First-principles data

Task: estimate the r2SCANh result for CrFrS2 (R-3m, no. 166) (up-up-down-down spin configuration).
Answer: total magnetic moment per atom 0.0 μB/atom

Q: What does PBEsol give for KIrS2 (P63/mmc)?
A: The effective mass of electrons is 0.40 m_e.

Task: estimate the LDA result for Mg6Rh2Pt (P-3m1) (-1% biaxial strain in the (0001) plane).
Answer: average DOS within approximately ±0.2 eV of the Fermi level 0.296 states/eV per atom

Q: What does PBEsol give for MoFeSe4 (P2/c, no. 13)?
A: The crystallographic density Dx is 7.287 g/cm^3, the average nearest-neighbor distance is 2.336 Å, the a-axis length is 5.227 Å, the b-axis lattice constant is 6.845 Å, the lattice parameter c is 5.958 Å and the conventional-cell β is 90.97 °.

Q: What does HSE06 give for PdHf2P (Cmcm, no. 63)?
A: The volume per atom is 19 Å3/atom.

Q: What does r2SCAN-L give for CuPtSr2 (P6_3/mmc, no. 194)?
A: The average DOS within approximately ±0.2 eV of the Fermi level is 0.692 states/eV per atom.

Task: estimate the r2SCAN+D3(BJ) result for SbOBr (P4/nmm).
Answer: volume per atom 20 Å3/atom

When PtMo3 (Pm-3n) is measured, the volume is 15.50 Å³/atom (diffraction).
Task: estimate the MACE-MPA-0 (machine-learned potential) result for A15 PtMo3.
Answer: volume per atom 16 Å3/atom

Measurements on unstrained Ta2ZnO6 (Pbcn) find a band gap of 4.36 eV.
Task: estimate the HSE06 result for Ta2ZnO6 (P4_2/mnm, no. 136) (+1.5% biaxial strain parallel to (100), zero out-of-plane strain).
Answer: theoretical direct gap Eg,dir 4.311 eV and median optical transition energy 8.369 eV

Task: estimate the HSE06 result for VCr2InB4 (Pmmm).
Answer: incompressibility 231 GPa

Experiment gives unstrained GaP (F-43m) a band gap of 2.24 eV (300 K).
Q: What does PBE0@PBE give for GaP (R-3m, no. 166) ([11-20]–[1-100] shear strain: +1.5%)?
A: The theoretical VBM–CBM gap is 2.0 eV.

Q: What does r2SCAN give for Y4C3 (I-43d, no. 220) (at 1.5 gigapascals)?
A: The volume per atom is 17 Å3/atom.

Q: What does r2SCAN give for Bi-I ([1-100]–[11-20] shear strain: +2.25%) (remark: doubtful: the k-mesh, or the interpolation on it, may be too coarse)?
A: The average DOS within approximately ±0.2 eV of the Fermi level is 0.077 states/eV per atom.

Q: What does PET-OMAD-S (machine-learned potential) give for AuSb2 (Fm-3m, no. 225) (at the lattice parameters of AuAl2)?
A: The lowest optical-branch frequency at the BZ center (negative for an imaginary mode) is 198.6 cm^-1.

Task: estimate the PBEsol result for PdPt5V4 (P4/mmm, no. 123).
Answer: average DOS within approximately ±0.2 eV of the Fermi level 0.739 states/eV per atom, Voigt–Reuss–Hill shear modulus 134.1 GPa, Young's modulus (Voigt–Reuss–Hill average) 343.8 GPa, C11 540.9 GPa, C12 92.89 GPa and C13 169.3 GPa

Task: estimate the TPSS result for MoSr3O6 (C2/m, no. 12) (-1.5% uniaxial deformation along [010]).
Answer: theoretical direct gap Eg,dir 2.629 eV

Task: estimate the PBE0 result for SeO2 (Pmc21) (-0.75% biaxial strain in the (100) plane).
Answer: theoretical VBM–CBM gap 5.9 eV

Q: What does r2SCAN give for HfMoWN3 (Imm2) (at 2.5 GPa)?
A: The a-axis length is 2.887 Å, the b-axis lattice constant is 3.897 Å, the lattice parameter c is 11.81 Å, the crystallographic density Dx is 12.51 g/cm^3, the average nearest-neighbor distance is 1.997 Å and the distance from nitrogen to the closest atom in its first coordination shell is 1.948 Å.

Q: What does GAM give for p-chloranil (C6Cl4O2) (+1.5% biaxial strain parallel to (001), zero out-of-plane strain)?
A: The theoretical direct gap Eg,dir is 1.591 eV.

Task: estimate the LDA result for SnSb2Te4 (R-3m).
Answer: theoretical direct gap Eg,dir 0.185 eV

Task: estimate the BEEF-vdW result for GaInFe6B (P-6, no. 174) (ferromagnetic order).
Answer: formation energy 0.0 eV atom⁻¹

Task: estimate the PBEsol result for FePtCuNi2 (Pm) (Pm order with 43% unlike pairs).
Answer: volume per atom 12 Å3/atom

Q: What does HSE06 give for La2AsBi (P4/mmm, no. 123)?
A: The volume per atom is 33 Å3/atom.

Task: estimate the r2SCAN+rVV10 result for PtSi2O4 (P2_1/c, no. 14) (-3% uniaxial deformation along [100]).
Answer: strain energy 10.29 meV/atom and uniaxial stress (+ tensile, − compressive) -10.33 GPa

Q: What does r2SCAN give for La2ZrN2Se2 (I4/mmm) (remark: doubtful)?
A: The effective mass of electrons is 0.32 m_e.

Task: estimate the LDA+U result for Ti4GaC2Se (P-6m2).
Answer: volume per atom 13 Å3/atom

Task: estimate the HSE06 result for CaBa3Te2Se2 (Imm2, no. 44).
Answer: energy relative to the Cmmm ordering -25.21 meV/atom

Task: estimate the r2SCAN result for MgTl2CdF6 (P4/mmm) (at 3 GPa).
Answer: theoretical VBM–CBM gap 4.0 eV

Q: What does HSE06 give for Co2TiAs2 (P-3m1, no. 164)?
A: The average DOS within approximately ±0.2 eV of the Fermi level is 0.360 states/eV per atom.

Q: What does r2SCAN+D3(BJ) give for CH3SiNO (Pnma, no. 62) (at 6 gigapascals) (remark: without LO-TO splitting)?
A: The ω_max(Γ) is 2394 cm^-1.

Task: estimate the PET-OMat-S (machine-learned potential) result for AlGa3PAs3 (Pmm2, no. 25) (+1.5% uniaxial deformation along [100]).
Answer: volume per atom 23 Å3/atom

Task: estimate the r2SCAN result for Ta5Ti3 (P4/mmm, no. 123) (remark: doubtful).
Answer: k (589 nm) 2.237